tetragonal Ac2HfN2Se2 (space group I4/mmm) / r2SCAN+rVV10 / ρ_calc 9.16 g/cm^3 / cohesive energy of the solid 6.33 eV per atom
tetragonal Cs2CrP2 (space group P42/m) / r2SCAN+rVV10 / volume 33 Å³/atom
trigonal Bi2O3 (bismuth trioxide) (space group P31c) / HSE06+D3 / volume 15 Å³/atom [measured: Bi2O3 (P-421c): volume 16.91 Å³/atom (diffraction)]
monoclinic Zr2TeBr6 (space group C2/m) / HSE06 hybrid DFT / computed band-gap energy 1.7 eV
LiNiWCl6 (space group P2221) / r2SCAN+U+rVV10 / magnetization M 0.6 μ_B/atom
tetragonal Mn2Rh4AlGe (space group P4/nmm) / r2SCAN meta-GGA / highest magnetic moment on any atom 3.84 μ_B / magnetic polarization J 0.98 T / absolute spin polarisation at the Fermi level 54 % / energy of the lowest non-ferromagnetic order relative to the ferromagnetic state 89 meV per magnetic atom
InBi (space group P4/nmm) / r2SCAN meta-GGA / incompressibility 30 GPa
monoclinic CuTaO3 (space group C2/m) / r2SCANh / formation energy -2.3 eV per atom
Ba2ReTcO6 (space group P4/mmm) / r2SCAN meta-GGA / ρ_calc 8.27 g/cm^3 / decomposition energy (negative if stable) 16 meV per atom / cohesive energy of the solid 5.85 eV per atom
hexagonal KAuSb (space group P63/mmc) / r2SCAN+rVV10 / ρ_calc 6.37 g/cm^3 / cohesive energy of the solid 2.91 eV per atom / density of states at the Fermi level 0.555 per eV per atom
trigonal BaMnO2 (space group P3121) / r2SCAN meta-GGA / volume 17 Å³/atom
trigonal NiMnS2 (space group P-3m1) / r2SCAN meta-GGA / volume 15 Å³/atom
trigonal Mn2PtTe3I2 (space group P-3m1) / r2SCAN+rVV10 / formation energy -0.6 eV per atom
orthorhombic CoThS3 (space group Cmcm) / r2SCAN meta-GGA / magnetization M 0.0 μ_B/atom
orthorhombic GdGaH (space group Cmcm) / r2SCAN meta-GGA / rigidity modulus 48.9 GPa / Young's modulus of elasticity 121 GPa
trigonal Hf2N2Te (space group P-3m1) / r2SCAN meta-GGA / ρ_calc 10.41 g/cm^3 / cohesive energy of the solid 6.54 eV per atom / density of states at the Fermi level 0.10 per eV per atom
tetragonal RbBaMg3As3 (space group P4/nmm) / HSE06 hybrid DFT / computed E_g^dir 1.62 eV
triclinic Hg2PtI6 (space group P-1) / DD-r2SCANH with spin-orbit coupling / excess of the smallest direct bandgap over the fundamental bandgap at the DD-r2SCANH level 0.31 eV
Rb3AuPb4 (space group Pmmn) / r2SCAN meta-GGA / ρ_calc 6.41 g/cm^3 / decomposition energy (negative if stable) -35 meV per atom / cohesive energy of the solid 2.48 eV per atom
α-palladium dichloride (space group Pnnm) / r2SCAN+rVV10 / ρ_calc 4.38 g/cm^3 / decomposition energy (negative if stable) 36 meV per atom / cohesive energy of the solid 3.01 eV per atom [measured: density 4 g/cm³ (rhombic); PdCl2 (phase not stated): cohesive energy 2.83 eV per atom (heats of formation)]
orthorhombic Na2AuBi (space group Cmme) / r2SCAN meta-GGA / formation energy -0.4 eV per atom
hexagonal CsNbI3 (space group P63/mmc) / r2SCAN+rVV10 / volume 38 Å³/atom
trigonal Ti5B4N3 (space group P-3m1) / DFT (PBE) / rigidity modulus 199 GPa / Young's modulus of elasticity 477 GPa
hexagonal SrHgBi (space group P-6m2) / r2SCAN meta-GGA / ρ_calc 8.19 g/cm^3 / cohesive energy of the solid 2.05 eV per atom / density of states at the Fermi level 0.72 per eV per atom
trigonal BiInTe3 (space group P3m1) / DD-RSH-CAM with spin-orbit coupling / offset of the lowest direct gap above the band gap calculated with DD-RSH-CAM 0.21 eV
tetragonal BeAlF5 (space group I-4) / an optimally tuned hybrid (PBE-based) / computed energy difference ΔE_g between the smallest direct and fundamental band gaps using the optimally tuned (OT) hybrid 0.08 eV / tuned percentage of short-range HF exchange 48.0 % / spread Ω of the Wannier function used in the optimal tuning 0.53 Å²
hexagonal FrSrSb (space group P63/mmc) / r2SCAN+rVV10 / formation energy -0.8 eV per atom
beta-tellurium(VI) oxide / diffusion Monte Carlo on cohesion (with LDA's fixed nodes) / E_coh (DMC) 3.24 eV per atom
orthorhombic B4CN4 (space group Amm2) / DFT (PBE) / formation energy -1.0 eV per atom
trigonal BSF (space group P3m1) / r2SCAN, of the electrons alone / refractive index 1.975 / birefringence 0.557
tetragonal Y2O2Te (yttrium oxytelluride) (space group I4/mmm) / HSE06 hybrid DFT / computed E_g^dir 3.03 eV
rhombohedral KBF4 (potassium fluoborate) (space group R3m) / PBE0 / computed band-gap energy 10.8 eV